DFT results

Formula, Space group, Case, experimental value, Method, Calculated smallest direct gap [eV]
(010) K₂Ag₂GeSe₄ surface, Fddd, d_slab = 6.8 Å, -, DFT (r2SCAN), 2.002
(010) RbAu₂PSe₄ surface, I222, d_slab = 12.0 Å, -, TM, 1.870
Cs2MgBr4, I4/mmm, "(100) surface, 5.4 Å film", -, hybrid DFT (HSE06), 5.176
Sb2O3, Pccn, "(001) surface, 5.4 Å film", "Sb2O3 (Pccn): optical gap 3.32 eV (taking the transition as direct, at an unstated temperature, by diffuse reflectance, on a powder)", HSE06@PBE, 1.355
SrMgBiI (strontium magnesium bismuth iodide), R3̄m, "2D sheet, 1-layer", -, HISS, 2.289
(112̄0) YScCTe surface, P6₃mc, d_slab = 5.5 Å, -, DFT (r2SCAN), 0.630
Ga4AlP3Sb2, Cm, "(010) surface, 8.1 Å film", -, hybrid DFT (HSE06), 1.778
intermetallic ThNiPb, F4̄3m, -, -, TM, 0.350